DFT results

1. tetragonal Cu3 Mg1 O4 (P4₂/m, #84): r2SCAN+U maximum atomic magnetic moment μ_max 0.60 μ_B, μ0M 0.00 T, min(E_non-FM) − EFM -71 meV per magnetic atom
2. Mg3Zr2Bi3 (P63/mcm), (11-20) surface: r2SCAN+rVV10 electron work function 3.61 eV
3. rhombohedral As1 Ba4 Br1 Te2 (R3̄m, #166), neutral vacancy on the Br sublattice, μ_Br at the Br-rich limit: r2SCAN+rVV10 formation energy E_f 4.30 eV
4. Rb3SeS4 (C2): r2SCAN+rVV10 weighted surface energy of the Wulff shape 0.23 J m-2, flatness of the equilibrium crystal shape 1.03
5. trigonal As2 F6 Hg6 S2 Si1 (P3m1, #156): r2SCAN+rVV10 net magnetization 0.00 μB per atom
6. pyrite-type MgSe₂ (Pa3̄, #205): HSE06 theoretical minimum vertical gap between the valence and conduction bands 2.83 eV
7. bcc W: r2SCAN incompressibility 321 GPa [measured: bulk modulus 300 GPa (single crystal, from elastic constants)]
8. trigonal C5 Hf7 Sn4 (P3̄m1, #164), treated as non-magnetic: r2SCAN ΔEf -0.73 eV atom⁻¹
9. zinc blende SnTe: r2SCAN+rVV10 ΔEf 0.10 eV atom⁻¹ [measured: SnTe (Fm-3m): formation enthalpy -60.6 kJ/mol, or -0.314 eV per atom (give or take 0.043, at 298 K, by mass spectrometry of the vapour)]
10. rhombohedral Al3 Cu2 Ni1 (R3m, #160): r2SCAN incompressibility 131 GPa
11. half-Heusler LiMgSb (F4̄3m, #216), temperature: 1200: PET-MAD, by classical dynamics mean linear thermal expansion coefficient from 300 to 1200 K by molecular dynamics with a universal interatomic potential 23.2 ×10⁻⁶ K⁻¹
12. ThRu2Be2 (Fddd), (101) surface: r2SCAN surface energy γ 1.64 J m-2
13. trigonal Li17 N18 Zr9 (P3m1, #156): r2SCAN net magnetization 0.00 μB per atom
14. trigonal As2 Dy1 K3 O8 (P3̄m1, #164), (0001)-oriented surface: HSE06, as a correction to r2SCAN (remark: the crystal distorts in a learned potential; 4f levels left out) electron affinity (EA) from the HSE06 hybrid functional 1.38 eV, HSE06 ionisation potential (IP) for the lowest-energy facet 7.13 eV
15. Ag3BiCu3O8 (C2/m), (011) surface, slab: large: r2SCAN O adsorption energy (r2SCAN) 2.96 eV, r²SCAN adsorption energy of OOH 4.49 eV, difference in adsorption energy (O minus OOH) at the r2SCAN level -1.53 eV
16. orthorhombic Cu2 S1 (Cmcm, #63): HSE06 theoretical minimum vertical gap between the valence and conduction bands 1.68 eV [measured: Cu2 S1 (γ): smallest direct gap 1.7 eV (film, 300 K, transmission and reflection)]
17. monoclinic Cu2 Hg1 S3 Se1 Sn1 (Cm, #8): r2SCAN+rVV10 net magnetization 0.00 μB per atom
18. orthorhombic Cd1 N4 Sn2 Zn1 (Pmn2₁, #31): r2SCAN+rVV10 net magnetization 0.00 μB per atom
19. trigonal Al8 Cu9 Rh1 (P3̄m1, #164): r2SCAN mean atomic volume 12.8 Å³ per atom
20. delafossite AgAlO₂ (R3̄m, #166): r2SCAN incompressibility 174 GPa
21. Cu2AuTe3 (Cmcm): r2SCAN+D4 theoretical density 7.87 g cm⁻³, energy relative to competing phases 85 meV atom⁻¹, density of states at the Fermi level 0.40 per eV per atom
22. Lu2AgCuO4 (P-6m2), interstitial He: r2SCAN (remark: in a cell of 24 atoms) binding energy (BE) of one additional He atom -0.82 eV, excess volume of the cell with one added He atom over the pristine cell 1.5 Å3
23. tetragonal Hf5 Pd8 Ta1 (P4/mmm, #123): r2SCAN theoretical density 13.18 g cm⁻³, energy relative to competing phases 47 meV atom⁻¹, energy of cohesion 5.87 eV atom⁻¹, density of states at the Fermi level 0.59 per eV per atom
24. trigonal Au3 Sc1 Zn2 (P3̄m1, #164): r2SCAN net magnetization 0.00 μB per atom
25. trigonal Ga1 Ge2 Si15 Te2 (P3̄m1, #164), (0001)-oriented surface: r2SCAN+D4 surface energy γ 0.12 J m-2
26. Ni6Cd2TlSn2 (R-3m): r2SCAN incompressibility 80 GPa
27. triclinic Ba8 O17 Ti4 (P1, #1): derived from HSE06, and from the study of self-trapping (r2SCAN, with the carrier's self-interaction removed), with any spin-orbit correction theoretical Eg (incl. any SOC shift) − STH level depth 3.30 eV
28. tetragonal Ta3 Te2 (I4/mmm, #139): r2SCAN+rVV10 incompressibility 69 GPa
29. Sm2Ge2O7 (Fd-3m): HSE06 (remark: 4f levels left out) theoretical band gap Eg 4.73 eV
30. hexagonal K2 O2 (P6̄2m, #189): r2SCAN shear elastic modulus 17 GPa, Young's modulus E 43 GPa
31. triclinic Hf3 O8 Sn1 (P1̄, #2), vacancy on the O sublattice: the study of a defect (r2SCAN, against HSE06's band edges) defect formation energy E_f (EF at midgap, most favorable chemical potentials) 1.19 eV
32. orthorhombic Nb4 O16 Sn3 (Immm, #71): HSE06 net magnetization 0.00 μB per atom